Heusler YPd2Pb (Fm-3m): calculated and measured properties

Volume
- expt.: 19.46 Å³/atom (diffraction)
- calculated, r²SCAN: 20.02 Å³/atom
- calculated, GGA-PBE: 20.55 Å³/atom
- calculated, PET-OMAD-S (machine-learned potential): 19.48 Å³/atom
- calculated, GGA-PBEsol: 19.5 Å³/atom
- calculated, r2SCAN+rVV10: 19.71 Å³/atom

Debye temperature
- expt.: 173 K (calorimetric, low-temperature Cp/T analysis)
- expt.: 198 K (calorimetric, specific heat)
- calculated, r²SCAN: 186 K
- calculated, GGA-PBEsol: 193.5 K
- calculated, PET-OMAD-S (machine-learned potential): 192.5 K

Band gap
- expt.: 0 eV (BiF3 type, a metal, no gap)
- calculated, r²SCAN: 0.00 eV
- calculated, GGA-PBEsol: 0.00 eV
- calculated, r2SCAN+rVV10: 0.00 eV
- calculated, GGA-PBE: 0.00 eV

Lattice constant a
- expt.: 6.778 Å (diffraction)
- calculated, GGA-PBEsol: 6.782 Å